ZrPt7Si5Ge3 [Pm]
functional: DFT (LDA)
remark: doubtful: it includes the strain energy of another functional's geometry
ΔH_f: -0.6 eV atom⁻¹

Al1 Ga1 N4 Sc2 [Cm], biaxial ε_∥ = -4.5%, (001) plane
functional: DFT-PBE
longest center-to-vertex distance in the N coordination polyhedron: 2.831 Å
perpendicular strain ε_⊥ along the (001) normal: 7.539 %

O2 Si1 [Ima2], ε_biax = +1.5% in the (001) plane, all other strains zero
functional: DFT-PBEsol
mean nearest-neighbour distance: 1.630 Å
shortest Si nearest-neighbour distance: 1.626 Å
longest center-to-vertex distance in the Si coordination polyhedron: 1.640 Å

Zr3HfO8 [P4/mmm]
functional: HSEsol
calculated min. direct gap: 4.944 eV

w-BN [P6₃mc], -2% [112̄0] uniaxial strain
functional: PET-OMAD-S (machine-learned potential)
volume per atom: 6 Å³/atom
experimental value: unstrained BN (F-43m): volume 5.91 Å³/atom (diffraction)

C1 Ge1 Pb2 [P6̄m2]
functional: rev-vdW-DF2
density of states N(E) averaged over approximately E_F ± 0.2 eV: 0.845 states/eV per atom

Mo3 N4 W1 [P3m1], ε_biax = +1.6% in the (0001) plane, all other strains zero
functional: DFT (LDA)
density of states N(E) averaged over approximately E_F ± 0.4 eV: 0.405 states/eV per atom
strain energy per atom: 13.59 meV per atom
avg. in-plane stress (+ = tension): 13.53 GPa

wurtzite AlN [P63mc], at 10 GPa
functional: GW (G₀W₀@PBE)
calculated bandgap: 6.0 eV
experimental value: AlN (2H, P63mc) at ambient pressure: band gap 6.2 eV (direct)

L10 NiPt [P4/mmm]
functional: DFT-PBE
density of states N(E) averaged over approximately E_F ± 0.2 eV: 1.414 states/eV per atom
Fermi velocity averaged over the Fermi surface: 3.379 10⁵ m/s
spin polarization near the Fermi level: -60.21 %
maximum local spin moment: 0.764 μ_B
experimental value: Ni0.5Pt0.5 (alloy, Fm-3m): ordered moment 0.28 μB (for Ni, magnetic diffuse neutron scattering)

Pd [Fm-3m]
functional: DFT (LDA)
elastic tensor component C44: 91.60 GPa
Poisson's ratio (Voigt–Reuss–Hill average): 0.372
polycrystalline longitudinal elastic wave velocity v_l: 4.973 km/s
polycrystalline transverse sound velocity: 2.243 km/s
Debye temperature from elastic constants: 311.1 K
experimental value: C44 71.7 GPa (fcc, 298 K), Poisson's ratio 0.372, longitudinal speed of sound 4540 m/s, or 4.54 km/s (fcc, 293 K), transverse speed of sound 1900 m/s (fcc), Debye temperature 274 K (bulk value)

CaYScO4 [I4mm]
functional: MACE-MPA-0 (machine-learned potential)
remark: without LO-TO splitting
highest phonon wavenumber at q = 0 (without LO–TO splitting): 681 cm-1

Ag1 Au2 Sn1 [P6̄m2], biaxial ε_∥ = -0.8%, (0001) plane
functional: BLYP
density of states N(E) averaged over approximately E_F ± 0.2 eV: 0.459 states/eV per atom
Fermi velocity averaged over the Fermi surface: 7.966 10⁵ m/s
strain energy per atom: 0.500 meV per atom
avg. in-plane stress (+ = tension): -0.344 GPa

S3 Sn5 Te2 [R3̄m]
functional: vdW-DF-cx
volume per atom: 27 Å³/atom

LuN [Fm-3m]
functional: PET-OMat-S (machine-learned potential)
volume per atom: 13 Å³/atom
experimental value: volume 13.53 Å³/atom (diffraction)

CuSe [P63mc]
functional: revTPSS
density of states N(E) averaged over approximately E_F ± 0.2 eV: 0.712 states/eV per atom
Fermi velocity averaged over the Fermi surface: 4.988 10⁵ m/s
relative energy E_rel (reference: P63/mmc structure): 14.45 meV per atom

Al1 In1 O3 [R3c]
functional: DFT-PBEsol
conduction-band effective mass: 0.29 m₀

Ge1 Mo2 Si3 Ti2 [Pm], biaxial ε_∥ = -1%, (001) plane
functional: DFT-PBEsol
volume per atom: 15 Å³/atom

Ga1 In2 P3 [Imm2]
functional: DFT-PBE
conduction-band effective mass: 0.08 m₀

zinc-blende InSb [F-43m]
functional: PET-OMat-S (machine-learned potential)
K_0: 38 GPa
experimental value: bulk modulus 47 GPa (zincblende)

C2 Hf1 Si1 [P6₃mc]
functional: DFT (r2SCAN)
remark: without LO-TO splitting
highest phonon wavenumber at q = 0 (without LO–TO splitting): 857 cm-1

Hf1 O3 Sr1 [Cmcm], uniaxial ε_[100] = +1%, ε_⊥ = 0
functional: HSE06@PBE
calculated min. direct gap: 5.739 eV
experimental value: Hf1 O3 Sr1 (Pnma): band gap 6.1 eV (film, spectroscopic ellipsometry)

MnZnSnO4 [Pnma]
functional: PBE+U
unit-cell parameter a: 10.88 Å
b-axis lattice constant: 6.347 Å
c-axis length: 5.324 Å

FeCoNi [P3m1], -1% uniaxial strain along [0001]
functional: DFT-PBEsol
mean transverse normal strain: 0.249 %

C1 O8 Si3 [C2], biaxial ε_∥ = -0.75%, (001) plane
functional: DFT-PBEsol
unit-cell parameter a: 6.519 Å
b-axis lattice constant: 6.511 Å
c-axis length: 6.529 Å
crystallographic density D_x: 2.688 g/cm^3
mean nearest-neighbour distance: 1.521 Å
shortest O nearest-neighbour distance: 1.384 Å